Computed values

crystal & space group & case & method & remark & result & lab value \\
\hline
Sr$_4$Ir$_6$O$_{19}$ & I23, no. 197 & - & HSE06 hybrid DFT & - & HSE06 band gap 0.00 eV & - \\
ordered MgHfTe$_2$I$_{0.5}$Br$_{1.5}$ & P3m1, no. 156 & - & r2SCAN+rVV10, with independent particles & - & film extinction coefficient at 193 nm 1.28; real part of the film's complex refractive index at 193 nm 2.27 & - \\
rutile HfO2 & P42/mnm & - & r2SCAN meta-GGA & - & atomic volume 12.6 Å³ per atom & HfO2 (P21/c): volume = 11.53 Å³/atom (diffraction) \\
CdSbAs & Pna2$_1$, no. 33 & - & HSE06 hybrid DFT & - & calculated smallest direct band-gap energy E$_g$,dir 1.24 eV & - \\
ordered Pt$_3$Ga$_{0.5}$Al$_{0.5}$ & Fm-3m, no. 225 & - & r2SCAN meta-GGA & - & atomic volume 14.8 Å³ per atom & - \\
chalcopyrite ZnGeSb$_2$ & - & (110) surface & r2SCAN+rVV10 & - & E$_{surf}$ 0.71 J m⁻² & - \\
SrSiO$_3$ & P-1, no. 2 & - & r2SCAN meta-GGA & - & rigidity modulus 36 GPa; E 93 GPa & - \\
Rb$_4$NaGaP$_2$ & Ibam, no. 72 & - & r2SCAN meta-GGA & - & atomic volume 42.6 Å³ per atom & - \\
Sr$_2$ScSbO$_6$ & P2$_1$/c, no. 14 & (112) surface & r2SCAN meta-GGA & - & E$_{surf}$ 1.43 J m⁻² & - \\
Y$_2$Cr$_3$O$_{12}$ & C222, no. 21 & - & r2SCAN meta-GGA & - & net magnetic moment μ 0.00 μB/atom & - \\
cotunnite-type BaBr$_2$ & - & - & r2SCAN meta-GGA & - & net magnetic moment μ 0.00 μB/atom & - \\
Mg$_2$OsH$_6$ & Fm-3m, no. 225 & element: Mg, at: X & r2SCAN, harmonic & - & minimum optical phonon frequency at q = 0 (r2SCAN, imaginary given as negative) -117 1/cm; r2SCAN wavenumber of the highest optical mode at Γ excluding the non-analytical term 2151 1/cm; ω$_{min}$ at cell-doubling q-points (r2SCAN, negative if imaginary) -95 1/cm; largest imaginary phonon frequency (r2SCAN, given as negative, 0 if none) -117 1/cm; highest phonon frequency calculated with r2SCAN 2152 1/cm; frequency ω of the lowest phonon branch at q = X with the r2SCAN functional (imaginary values reported as negative) -95 1/cm & - \\
AuCu₂AgDy₄Sr₄Te₆Se₆ & Pm, monoclinic & - & HSE06 hybrid DFT & 4f levels left out & calculated smallest direct band-gap energy E$_g$,dir 1.27 eV & - \\
IrSiSe & P21/c & - & r2SCAN meta-GGA & - & compression modulus 157 GPa & - \\
Be$_6$SiO$_8$ & Pmn2$_1$, no. 31 & - & HSE06 hybrid DFT & - & calculated smallest direct band-gap energy E$_g$,dir 8.49 eV & - \\
Zn$_2$SiS$_2$ & Imm2, no. 44 & - & HSE06 hybrid DFT & - & calculated E$_g$ 2.31 eV & - \\
w-BN & - & - & r2SCAN meta-GGA & - & rigidity modulus 405 GPa; E 903 GPa & BN (cubic, F-43m): shear modulus = 409 GPa; BN (α, P63/mmc): Young's modulus = 33.73 GPa (ceramic, 298 K, hot-pressed, perpendicular to pressing direction) \\
cinnabar-type HgSe & P3$_2$21, no. 154 & - & a model fitted to full electron-phonon transport (PBEsol, on bands fitted to HSE06's, with spin-orbit coupling) & - & optimal orientation-averaged p-type S²σ from a model fitted to full e-ph matrix elements 14 μW/(cm K²) & - \\
ordered W$_{0.5}$Mo$_{0.5}$N$_2$ & P-6m2, no. 187 & temperature: 300 & Boltzmann equation in r2SCAN & - & isotropic average of the lattice thermal conductivity at 300 K at the r2SCAN level 131.1 W/(m·K); smallest principal value of the lattice thermal conductivity tensor at 300 K from the Boltzmann transport equation with r²SCAN 96.63 W/(m·K); max/min LTC anisotropy at 300 K (DFT-r2SCAN + BTE) 1.53; mean ratio of phonon line width to phonon frequency at 300 K (DFT-BTE, r2SCAN) 0.22 %; fraction of the phonon thermal conductivity carried by interband tunneling at 300 K (r2SCAN BTE) 0.02 % & - \\
ZrTe2 & R-3m & - & r2SCAN+D4 & - & ρ$_{calc}$ 5.87 g/cc; energy above the convex hull of competing phases 12 meV atom⁻¹; density of states at the Fermi level 0.18 per eV per atom & ZrTe2 (P-3m1): density = 6.38 g/cm³ \\
NaSnCl$_3$ & R3c, no. 161 & (11-26) surface & r2SCAN meta-GGA & - & E$_{surf}$ 0.15 J m⁻² & - \\
Cs3WMoN5 & R3c & (01-12) surface & r2SCAN meta-GGA & may be polar & E$_{surf}$ 0.70 J m⁻² & - \\
GeAsP & Pbam & - & HSE06 hybrid DFT & - & calculated E$_g$ 1.96 eV & - \\
InGeSiP & Pmc2$_1$, no. 26 & - & a fit to the RPA's screening (on r2SCAN's bands) & - & screening wavenumber 1.20 Å⁻¹ & - \\